| Compound | Symmetry | Case | Functional | Atomic volume [A^3/atom] | experiment |
|---|---|---|---|---|---|
| C₇H₅NO₅ | P-1, no. 2 | (001)-plane biaxial strain: -1.5% | r2SCAN+D3(BJ) | 9.5 | unstrained C7H5NO5 (P-1): volume = 9.91 Å³/atom (120 K, diffraction) |